When orthorhombic PdS2 (Pbca) is calculated with DFT (PBEsol), the lattice parameter a is 5.449 Å, the length of lattice vector b is 5.529 Å and the cell length c is 7.513 Å. Experimentally, it has a = 5.46, b = 5.541, c = 7.531 Å (powder, on the paper's own axes).
When C14 Laves phase Cr2Ti is calculated with revPBE, the m_spin(Ti) is 0.00 μB and the m_spin(Cr) is 0.00 μB.